Calculated properties

* ScZn2Ge (space group P4/mmm, tetragonal): r²SCAN density 6.318 g/cm^3, mean nearest-neighbour (NN) spacing 2.789 Å, unit-cell parameter a 3.944 Å, lattice parameter c 4.196 Å, average of the 12 shortest interatomic distances from the Sc site 2.849 Å
* KMgAs (space group P4/nmm): r²SCAN density 2.865 g/cm^3, mean nearest-neighbour (NN) spacing 2.962 Å, unit-cell parameter a 4.546 Å, lattice parameter c 7.760 Å, mean nearest-neighbour (NN) distance of arsenic for a coordination number of 4 2.709 Å [measured: a = 4.546, c = 7.716 Å]
* HfNbCr4 (space group F-43m), +3% biaxial strain in the (110) plane: r²SCAN density 9.093 g/cm^3, mean nearest-neighbour (NN) spacing 2.582 Å, shortest Hf–X distance (X in the first shell) 2.858 Å, longest Hf–neighbour distance in the first coordination sphere 3.101 Å, lattice strain Δd/d_0 of the (110) planes -2.952 %
* HfO (hafnium monoxide) (space group P-62m, hexagonal): r²SCAN density 12.98 g/cm^3, mean nearest-neighbour (NN) spacing 2.161 Å, unit-cell parameter a 5.209 Å, lattice parameter c 3.176 Å, average distance from the Hf site to its first coordination shell 2.216 Å
* K2HSCl (space group P2_1/m, monoclinic): r²SCAN density 1.841 g/cm^3, mean nearest-neighbour (NN) spacing 2.291 Å, unit-cell parameter a 6.453 Å, b 4.713 Å, lattice parameter c 8.765 Å, cell angle beta (conventional cell) 96.73 degrees
* Co2CuAl3 (space group C2/m, monoclinic): GGA-PBEsol density 6.171 g/cm^3, mean nearest-neighbour (NN) spacing 2.455 Å, unit-cell parameter a 8.134 Å, b 5.689 Å, lattice parameter c 6.461 Å, cell angle beta (conventional cell) 109.2 degrees
* Mo2TiS3Se3 (space group R3, rhombohedral): r2SCAN+rVV10 density 5.444 g/cm^3, mean nearest-neighbour (NN) spacing 2.446 Å, unit-cell parameter a 5.747 Å, lattice parameter c 18.33 Å, average of the 6 shortest interatomic distances from the Mo site 2.487 Å
* LaScO2 (space group R-3m): GGA-PBEsol density 4.709 g/cm^3, mean nearest-neighbour (NN) spacing 2.093 Å, unit-cell parameter a 3.806 Å, lattice parameter c 18.21 Å, average of the 6 shortest interatomic distances from the La site 2.438 Å